zinc-blende CdS, P = 1 GPa by GGA-PBE (remark: doubtful) -> static relative permittivity 10; vs experiment: CdS (P63mc) at ambient pressure: static permittivity = 8.9 (300 K)
Cu1 Ga1 O2 (R3m, no. 160), +0.5% [1-100] uniaxial strain by GGA-PBEsol -> volume per atom 12 Å^3/atom; vs experiment: unstrained Cu1 Ga1 O2 (R-3m): volume = 11.32 Å³/atom (diffraction)